Simulation summary

schiavinatoite (BNbO₄)
functional: mBJ
calculated min. direct gap: 3.455 eV

Mg1 Te1 in R3̄m, +2% uniaxial deformation along [112̄0]
functional: DSH
calculated min. direct gap: 3.602 eV
measured: unstrained Mg1 Te1 (F-43m): band gap = 3.5 eV (quoted in the Experimental column of Table 1)

Al1 B1 P2 in Pmn2₁
functional: r²SCAN
calculated min. direct gap: 0.890 eV

BeLiVO4 in I-4, +2.25% biaxial strain in the (100) plane, other dimensions held
functional: LDA
calculated min. direct gap: 3.478 eV

CaMgSbH in P4/nmm, on the lattice of CaMgBiH
functional: TPSSh
calculated min. direct gap: 1.584 eV

Al4 As3 Bi2 In1 in Imm2, same cell size and shape as InAl₄As₃Sb₂
functional: LAK
calculated min. direct gap: 0.937 eV

Ag1 Sb1 Se2 in Pnma
functional: HSE
calculated min. direct gap: 1.589 eV

Al1 S1 Si1 in R3̄m
functional: HSE06+D3(BJ)
calculated min. direct gap: 2.263 eV

Cs2AgRhCl6 in P-3m1, -2% biaxial strain in the (10-10) plane
functional: DD-RSH-CAM+SOC
calculated min. direct gap: 4.980 eV

AgC2N3 in Pnma, -3% uniaxial strain along [001]
functional: GW (G0W0@PBE)
calculated min. direct gap: 5.557 eV

Al1 As2 B1 in P4̄m2, under biaxial strain of +1% in the (001) plane
functional: TM
calculated min. direct gap: 0.683 eV

zincblende GaN, pressurized to 12 GPa
functional: GGA-PBEsol
calculated min. direct gap: 2.088 eV
measured: GaN (zincblende, F-43m) at ambient pressure: band gap = 3.3 eV (0 K, direct)